First-principles data

We ran PBEsol on wurtzite HgS and found that its volume per atom is 25.4 Å^3/atom. Experiment gives HgS (F-43m) a volume of 25.05 Å³/atom (diffraction).